Computed values

Task: estimate the DFT-r2SCAN result for CsCuBeS2 (space group Cmme, #67).
Answer: net spin moment 0.00 μB/atom

Task: estimate the r²SCAN+U result for CuNiO(SO4) (space group P-1).
Answer: ΔHf -1.27 eV atom⁻¹

Q: What does DFT-r2SCAN give for WCoSi (space group Pnma) (no spin)?
A: The bulk modulus B0 is 283 GPa.

Q: What does DFT-r2SCAN give for KMn2H5 (space group I222, #23)?
A: The ρ is 2.26 g/cm³, the energy relative to competing phases is 157 meV/atom and the atomisation energy per atom is 2.36 eV atom⁻¹.

Q: What does DFT-r2SCAN give for W4MnFeB4 (space group P4/mbm, #127)?
A: The net spin moment is 0.01 μB/atom.

Q: What does DFT-HSE06 give for BeGeN2 (space group Cm, #8)?
A: The net spin moment is 0.00 μB/atom.

Task: estimate the DFT-r2SCAN result for Tm2PtZn3 (space group R-3m, #166).
Answer: volume per atom 17.9 A^3/atom

Q: What does DFT-r2SCAN give for FeCo2Be (space group Fm-3m)?
A: The volume per atom is 10.1 A^3/atom.

Q: What does DFT-r2SCAN give for GdBi2O4F (space group P4/mmm, #123)?
A: The ΔHf is -2.30 eV atom⁻¹.

Task: estimate the DFT-HSE06 result for SrLuCuSe3 (space group Cmcm).
Answer: volume per atom 24.0 A^3/atom

Measurements on In2Te3 (β, F-43m) find a formation enthalpy of -199 kJ/mol.
Task: estimate the r²SCAN+rVV10 result for In2Te3 (space group Pnnm, #58).
Answer: ΔHf -0.38 eV atom⁻¹

As measured, PbF4 (I4/mmm) has a density of 6.7 g/cm³ (293 K) and a cohesive energy of 3.02 eV per atom (heats of formation).
Task: estimate the r²SCAN+rVV10 result for PbF4 (space group I4/mmm, #139).
Answer: ρ 6.66 g/cm³, energy relative to competing phases 33 meV/atom and atomisation energy per atom 3.40 eV atom⁻¹

Q: What does r²SCAN+rVV10 give for KPd2AlO6 (space group P-31m, #162)?
A: The ρ is 4.27 g/cm³, the energy relative to competing phases is -2 meV/atom and the atomisation energy per atom is 4.55 eV atom⁻¹.

Task: estimate the DFT-r2SCAN result for SrOs2O7 (space group I4/mmm, #139).
Answer: highest magnetic moment on any atom 0.45 μ_B, spontaneous magnetization 0.00 T, abs((N_↑ − N_↓)/(N_↑ + N_↓)) at EF 0.0 % and energy change from FM to the most stable non-FM ordering -10 meV per magnetic atom

Q: What does DFT-PBE give for CaMg2NiO4 (space group P4/mmm, #123)?
A: The calculated bandgap energy is 0.93 eV.

Q: What does DFT-r2SCAN give for KCO2F (space group I41cd, #110)?
A: The ΔHf is -1.93 eV atom⁻¹.

Task: estimate the DFT-r2SCAN result for tetragonal CoS (space group P4/nmm, #129) (remark: the magnetic order is undecided).
Answer: energy change from FM to the most stable non-FM ordering -0.4 meV per magnetic atom

Q: What does DFT-r2SCAN give for ordered CaHf0.5Ti0.5O3 (space group P21/c, #14)?
A: The calculated bandgap energy is 3.47 eV.

As measured, Ce2Rh3Ge5 (Ibam) has an ordered moment of 0.31 μB (for Ce, at 1.6 K, by neutron diffraction, on a polycrystal).
Q: What does DFT-r2SCAN give for Ce2Rh3Ge5 (space group Ibam, #72) (remark: the magnetic order is undecided)?
A: The highest magnetic moment on any atom is 0.87 μ_B, the spontaneous magnetization is 0.02 T, the abs((N_↑ − N_↓)/(N_↑ + N_↓)) at EF is 9 % and the energy change from FM to the most stable non-FM ordering is -4 meV per magnetic atom.

Q: What does r²SCAN+U give for Cs5K2Fe2F11 (space group I4mm)?
A: The highest magnetic moment on any atom is 3.44 μ_B, the spontaneous magnetization is 0.00 T and the energy change from FM to the most stable non-FM ordering is -33 meV per magnetic atom.

Q: What does DFT-r2SCAN give for B2 RuSi?
A: The volume per atom is 12.4 A^3/atom.

Experiment gives AgCd (Pm-3m) a band gap of 0 eV (metallic, no gap).
Task: estimate the DFT-r2SCAN result for AgCd (space group R3, #146).
Answer: calculated bandgap energy 0.00 eV

Task: estimate the DFT-r2SCAN result for LiNi2CuB2 (space group P21, #4).
Answer: ΔHf -0.24 eV atom⁻¹

Q: What does DFT-r2SCAN give for Cs2HgZnF6 (space group Fm-3m)?
A: The ρ is 6.36 g/cm³, the energy relative to competing phases is -1 meV/atom and the atomisation energy per atom is 3.36 eV atom⁻¹.

Task: estimate the DFT-r2SCAN result for LiFeF4 (space group C2).
Answer: ΔHf -2.79 eV atom⁻¹

Q: What does a test of r²SCAN+U's magnetic order (no splitting calculated) give for ZrVF6 (space group Fm-3m, #225)?
A: The HSE06 mean altermagnetic band splitting is 0.000 eV.

Task: estimate the DFT-r2SCAN result for Li2MgTiO4 (space group P4122).
Answer: calculated Eg^dir 3.82 eV

Q: What does DFT-r2SCAN give for NiV2Br6 (space group P-31m, #162)?
A: The ρ is 4.49 g/cm³, the energy relative to competing phases is -1 meV/atom and the atomisation energy per atom is 3.54 eV atom⁻¹.

Q: What does DFT-PBE give for Rb2CrF6 (space group Fm-3m, #225)?
A: The ΔHf is -2.75 eV atom⁻¹.

Q: What does DFT-r2SCAN give for EuNiSi3 (space group I4mm, #107)?
A: The highest magnetic moment on any atom is 6.66 μ_B, the spontaneous magnetization is 0.96 T, the abs((N_↑ − N_↓)/(N_↑ + N_↓)) at EF is 30 % and the energy change from FM to the most stable non-FM ordering is 5 meV per magnetic atom.

Task: estimate the r²SCAN+U result for Fr2Rb2V3F10 (space group C2/m, #12).
Answer: ρ 5.09 g/cm³ and energy relative to competing phases 42 meV/atom

Q: What does DFT-r2SCAN give for Y3O3BrCl2 (space group Cmme, #67)?
A: The r2SCAN high-frequency relative permittivity is 3.86.